Simulation summary

* orthorhombic Ti₂Ag₂P₂S₁₁ (space group Pnma): r2SCAN+rVV10 V/N 20.6 Å³ per atom [measured: volume = 20.68 Å³/atom (293 K, diffraction)]
* orthorhombic WRa₂O₅ (space group Pna2₁): G0W0 with spin-orbit coupling calculated bandgap energy 4.78 eV
* monoclinic CrLa₂O₆ (space group C2/c): r2SCAN off-diagonal share of the lattice thermal conductivity at room temperature from r2SCAN Boltzmann transport 19 %, maximum-to-minimum directional phonon thermal conductivity ratio at room temperature from the r²SCAN functional 1.9, lattice thermal conductivity along the least conductive direction at room temperature (r2SCAN) 1.33 W/(m·K), average frequency-normalised phonon broadening at room temperature at the r2SCAN level 4.2 %, lattice contribution to the thermal conductivity at room temperature, maximized over direction (Boltzmann equation, r2SCAN functional) 2.55 W/(m·K), phonon MFP at 50% of cumulative κ_L at room temperature from the Boltzmann transport equation with r2SCAN 9.2 nm
* CaCo2Si2 (space group I4/mmm): r2SCAN+rVV10 V/N 14.7 Å³ per atom